Computed values

## BiPO₅ [Cc, No. 9], Ge atom occupying a Bi lattice site, site fraction 1/6
PBEsol results
calculated largest energy gap near the Fermi level: 1.675 eV
calculated ε(lowest unoccupied) − ε(highest occupied): 0.100 eV

## HfS₂, neutral Hf-site vacancy in a sheet, periodic cell with 36 atoms
LDA results
remark: doubtful: the moment doesn't fit the electron count, so bands are partly filled on this k-mesh
calculated largest energy gap near the Fermi level: 1.170 eV
calculated ε(lowest unoccupied) − ε(highest occupied): 0.000 eV

## ZnCd₃S₄ [P4̄3m, No. 215]
LDA results
calculated largest energy gap near the Fermi level: 0.893 eV
calculated ε(lowest unoccupied) − ε(highest occupied): 0.893 eV

## GaAl₄PAs₄ [R3m, No. 160], Ge atom occupying an As lattice site (site 2 of 4), site fraction 1/16
PBE results
remark: doubtful: the moment doesn't fit the electron count, so bands are partly filled on this k-mesh
calculated largest energy gap near the Fermi level: 0.857 eV
calculated ε(lowest unoccupied) − ε(highest occupied): 0.000 eV

## NaAuF4 [I4/mcm]
PBE0 results
remark: doubtful
calculated largest energy gap near the Fermi level: 4.699 eV

## Cd₂Cl₃Br [P3m1, No. 156], O atom occupying a Br lattice site, site fraction 1/4
LDA results
calculated largest energy gap near the Fermi level: 2.576 eV
calculated ε(lowest unoccupied) − ε(highest occupied): 0.000 eV

## Zn₅SSe₄ [Cm, No. 8], neutral interstitial Zn, periodic cell with 30 atoms
PBEsol+D3 results
calculated largest energy gap near the Fermi level: 0.911 eV
calculated ε(lowest unoccupied) − ε(highest occupied): 0.545 eV
observed: ZnS0.2Se0.8 (P63mc): band gap 2.84 eV (nanostructure, UV-vis absorption edge)

## InGa₂P₃ [P3m1, No. 156]
HSE06@PBE results
calculated largest energy gap near the Fermi level: 1.780 eV
calculated ε(lowest unoccupied) − ε(highest occupied): 1.780 eV

## Sr₂NCl [R3̄m, No. 166], O atom occupying a N lattice site, site fraction 1/7
PBE results
calculated largest energy gap near the Fermi level: 1.869 eV
calculated ε(lowest unoccupied) − ε(highest occupied): 0.000 eV

## LiAsSe₂ [C2/m, No. 12]
PBE results
calculated largest energy gap near the Fermi level: 0.488 eV
calculated ε(lowest unoccupied) − ε(highest occupied): 0.488 eV
observed: LiAsSe2 (Cc): optical gap 1.06 eV (at an unstated temperature)

## wurtzite GaN [P63mc], neutral Ga vacancy, 36-atom cell
HSE06@PBE results
calculated largest energy gap near the Fermi level: 1.399 eV
calculated ε(lowest unoccupied) − ε(highest occupied): 0.478 eV
net magnetic moment of the simulation cell (spin only): 3 μ_B
maximum spin magnetic moment on a single atom: 0.233 μ_B
observed: undoped GaN (wurtzite, P63mc): band gap 3.5 eV

## CsCl [Pm-3m]
HSE06@PBE results
calculated largest energy gap near the Fermi level: 6.522 eV
calculated ε(lowest unoccupied) − ε(highest occupied): 6.522 eV
observed: band gap 8.4 eV (approximate, exciton absorption not clearly separated, optical absorption)